trigonal Ti-Ta-Cu compound Ti₂TaCu₃ (P3m1) / MS2 / theoretical band gap 0.00 eV
rhombohedral Cu₂O₂₄P₆TeTi₃ (R3), -1.5% (0001) biaxial strain / DFT (PBEsol) / volume 12.5 Å³/atom
trigonal C₂SiZr (P3m1) / PET-OMat-S (machine-learned potential) / shear modulus (Hill average) 40.86 GPa / Young's modulus (Hill average) 112.7 GPa / elastic constant C11 271.0 GPa / elastic constant C12 91.70 GPa / elastic constant C13 87.44 GPa / elastic constant C33 323.5 GPa
SSeTi, atomically thin sheet, cell parameters taken from MoSSe / DFT (LDA) / density of states within about 0.2 eV of the Fermi level 0.472 states/eV per atom
Na3LiS4 (P-3m1), -2.4% biaxial strain in the (0001) plane / DFT (PBE) / mean electron effective mass 0.50 m_e
tetragonal magnesium tin oxide (MgSn₅O₆) (P4mm) / vdW-DF-C09 / formation energy -1.67 eV/atom
AgF₂ (silver(II) fluoride), atomically thin sheet / DFT (PBEsol) / density of states within about 0.4 eV of the Fermi level 0.656 states/eV per atom
B1 hafnium nitride, -0.5% (001) biaxial strain / DFT (PBEsol) / volume 11.2 Å³/atom; vs experiment: unstrained HfN (Fm-3m): volume 11.53 Å³/atom (diffraction)
cubic SrTiO3 (Pm-3m) / DFT (PBEsol) / bulk modulus 184 GPa; vs experiment: bulk modulus 174 GPa (perovskite, isotropic aggregate)
monoclinic GeN₂OSi (Cm), -0.5% (001) biaxial strain / DFT (PBE) / volume 13.1 Å³/atom
pre-perovskite lead titanate (I4/m) / r²SCAN+rVV10 / theoretical band gap 2.58 eV
rhombohedral AsI₃ (arsenic triiodide) (R3̄), uniaxially strained by +1% along [11̄00] / rev-vdW-DF2 / energy relative to the unstrained cell 0.313 meV/atom / uniaxial stress, positive in tension 0.302 GPa
monoclinic GeLi₄O₈SiZn₂ (Pm) / DFT (PBEsol) / formation energy -2.13 eV/atom
rhombohedral cadmium manganese telluride (Cd₃Mn₂Te₅) (R3̄m) / DFT (PBE) (remark: not the ground state) / net magnetic moment 0.93 μB/atom
orthorhombic Fe-Co-Pt-Ni compound Fe₂Co₃PtNi₂ (Pmmm) / rVV10 / density of states within about 0.2 eV of the Fermi level 0.777 states/eV per atom / spin polarisation near the Fermi level -44.68 % / largest spin moment on one atom 2.683 μB
tetragonal GaBi (gallium bismuthide) (P4/nmm) / PBE+D3(BJ) / volume 25.9 Å³/atom